Computed values

- Ba2FP (space group Pnma, No. 62): r²SCAN density 4.00 g/cm³, energy above competing phases 38 meV/atom, cohesive energy 4.39 eV/atom
- Ge3N5Y (space group P-6m2, No. 187): r²SCAN volume 12.0 Å³ per atom
- chromium vanadium fluoride CrVF8 (space group P-1, No. 2): r²SCAN+U+rVV10 density 3.22 g/cm³, energy above competing phases 8 meV/atom
- TaNiB (space group Pmmn): r²SCAN volume 10.9 Å³ per atom
- GdCo4B (space group P6/mmm): r²SCAN density 8.99 g/cm³, energy above competing phases 44 meV/atom, cohesive energy 5.05 eV/atom, states at Fermi level 0.57 per eV per atom
- Fe-Pd-Sn compound FePd6Sn (space group Fm-3m, No. 225): r²SCAN largest atomic moment 3.63 μB, magnetisation 0.00 T, size of the spin polarisation at Fermi level 0.00 %, lead of parallel spins over the best other order -35 meV per magnetic atom
- niobium iron boride NbFeB (space group P-62m, No. 189): r²SCAN shear modulus 169 GPa, Young's modulus 411 GPa
- cesium strontium yttrium arsenide CsSr4YAs4 (space group C2/m, No. 12): r²SCAN calculated least direct gap 0.70 eV
- AsS15Sm16 (space group Im-3m, No. 229): the Hubbard-I limit (on PBEsol, with multiplets scaled to measurement) height of the empty 4f level above the Fermi level 0.40 eV, valence of the lanthanide in the Hubbard-I limit 3
- BaNiTeO6 (space group P312): r²SCAN+U net magnetic moment 0.00 μB per atom
- rubidium neodymium tantalum oxide RbNdTa2O6 (space group P1, No. 1): r²SCAN (remark: 4f moments left out) net magnetic moment 0.00 μB per atom
- Co4In2Pd2Sc3Sn (space group Immm, No. 71), double counting: fixed, bands: r2scan, kelvin: 600: r²SCAN+DMFT at 600 K with a fixed double counting, paramagnetic paramagnet's gap by DMFT 0.0 eV, paramagnet's largest lasting local moment along one axis by DMFT 0.62 μB, largest instantaneous local moment along one axis by DMFT 1.49 μB
- bismuth tantalum oxide BiTaO5 (space group Cc, No. 9), (0 1 0) surface: r²SCAN ionization potential 6.82 eV
- lanthanum magnesium nitride LaMg3N3 (space group P-6m2, No. 187): r²SCAN volume 13.3 Å³ per atom
- barium yttrium iridium oxide Ba3Y2Ir2O12 (space group Pn-3m, No. 224): r²SCAN volume 15.1 Å³ per atom
- RuB4 (space group P42/nmc), (001) surface: r²SCAN surface energy 1.95 J/m²
- AsRb3S2SeTe (space group Pnma, No. 62), (1 1 1) surface: r²SCAN surface energy 0.19 J/m²
- Hf-Mo-Ru compound HfMoRu (space group P4mm, No. 99): r²SCAN formation energy -0.49 eV per atom
- antiperovskite AlCe3N: r²SCAN (remark: the magnetic order is undecided) net magnetic moment 0.54 μB per atom
- Cs(O2)2Cl (space group Cm): r²SCAN bulk modulus 12 GPa [lab value: Cs(O2)2Cl (Pnma): bulk modulus = 15 GPa]
- GeMnO6Ti2 (space group P-3, No. 147): r²SCAN+U density 4.15 g/cm³, energy above competing phases 53 meV/atom
- molybdenum aluminum boride Mo3Al4B2 (space group C2, No. 5): r²SCAN volume 13.5 Å³ per atom
- nickel gold fluoride Ni2AuF6 (space group P21/c, No. 14): HSE06 mean altermagnetic splitting in HSE06 0.028 eV
- cobalt nickel palladium arsenide Co2Ni2PdAs (space group Cmcm, No. 63): GGA-PBEsol (remark: the magnetic order is undecided) net magnetic moment 0.64 μB per atom